{"formula": "monoclinic Ca₅MgS₆", "sg": "C2/m, no. 12", "xc": "HSE06", "calculated band-gap energy [eV]": 3.55}
{"formula": "tetragonal zircon BiVO4", "sg": "I41/amd", "xc": "LDA", "calculated band-gap energy [eV]": 2.57}
{"formula": "AlSCl", "sg": "C2/m", "xc": "r2SCAN+rVV10", "calculated band-gap energy [eV]": 4.33}
{"formula": "KNa2CuO2", "sg": "I4/mmm", "xc": "TASK", "calculated band-gap energy [eV]": 3.08}
{"formula": "trigonal ordered Cd₀.₅Hg₀.₅S", "sg": "P3m1, no. 156", "case": "+2.4% biaxial strain in the (0001) plane", "xc": "HSE06@PBE", "calculated band-gap energy [eV]": 1.11}
{"formula": "thortveitite (scandium disilicate)", "case": "at 6 GPa", "xc": "DD-RSH-CAM", "calculated band-gap energy [eV]": 8.81}
{"formula": "fluorite-type lanthanum dihydride", "case": "+3% biaxial strain in the (110) plane, other dimensions held", "xc": "HISS", "calculated band-gap energy [eV]": 0.00, "measured": "unstrained LaH2 (Fm-3m): band gap = 0 eV (metallic, no gap)"}
{"formula": "Ga4P3As", "sg": "P3m1", "case": "-1% biaxial strain in the (11-20) plane", "xc": "HSE06", "calculated band-gap energy [eV]": 1.74, "measured": "GaP0.75As0.25 (alloy, F-43m): band gap = 2.12 eV (300 K, indirect, single-crystal epitaxial film, optical measurement)"}